{"formula": "L12 Pt3Fe", "sg": "#221", "xc": "PBEsol", "remark": "not the ground state", "lattice constant a [angstrom]": 3.856, "ρ_calc [g cm⁻³]": 18.56, "average nearest-neighbor distance [angstrom]": 2.727, "avg. distance from Fe to its 12 NNs [angstrom]": 2.727, "experiment": "a = 3.88 Å (L1_2), density = 18.42 g/cm³ (isoferroplatinum, calculated from X-ray cell)"}
{"formula": "cubic Co8N", "sg": "#225", "xc": "PBEsol", "lattice constant a [angstrom]": 7.090, "ρ_calc [g cm⁻³]": 9.046, "average nearest-neighbor distance [angstrom]": 1.987, "nearest-neighbor distance averaged over Co atoms [angstrom]": 2.005}
{"formula": "orthorhombic HfGe", "sg": "#62", "xc": "r2SCAN", "lattice constant a [angstrom]": 6.957, "lattice parameter b [angstrom]": 3.921, "lattice parameter c [angstrom]": 5.326, "ρ_calc [g cm⁻³]": 11.48, "average nearest-neighbor distance [angstrom]": 2.683, "avg. distance from Hf to its 7 NNs [angstrom]": 2.800, "experiment": "a = 7.066 Å (polycrystal, powder X-ray diffraction, on the paper's own axes)"}
{"formula": "monoclinic Cd3Mg3S2Te4", "sg": "#8", "xc": "HSE06", "lattice constant a [angstrom]": 18.96, "lattice parameter b [angstrom]": 4.459, "lattice parameter c [angstrom]": 8.885, "ρ_calc [g cm⁻³]": 4.479, "average nearest-neighbor distance [angstrom]": 2.655, "angle β between the conventional lattice vectors a and c [°]": 103.5}